First-principles data

Crystal	Symmetry	Case	experimental value	Method	Computed E$_{g}$ [eV]
AuMgP	P3m1	(11$\bar{2}$0) face, 10.3 Å film	-	r2SCAN	0.28
GaTiZn	P6$_{3}$/mmc	(11$\bar{2}$0) face, 8.4 Å film	-	mBEEF	0.00
AsSc$_{5}$Se$_{5}$	C2/m	(100) face, 11.4 Å film	-	HSE12s	0.00
Cd$_{2}$Cs$_{2}$PbSe$_{4}$	C2/m	-	-	HSE06	2.24
Al$_{2}$NiTi	Cmcm	(001) face, 12.5 Å film	-	HSE06	0.00
Co$_{4}$NiPt	P6/mmm	-	-	r2SCAN	0.00
AsPtSr	P$\bar{6}$m2	(11$\bar{2}$0) face, 8.5 Å film	bulk AsPtSr (P63/mmc): band gap 0 eV (a metal, no gap)	HSEsol	0.00
Bi$_{2}$O$_{2}$Se$_{3}$Sr$_{2}$	C2/m	(010) face, 4.1 Å film	-	HSE12	3.36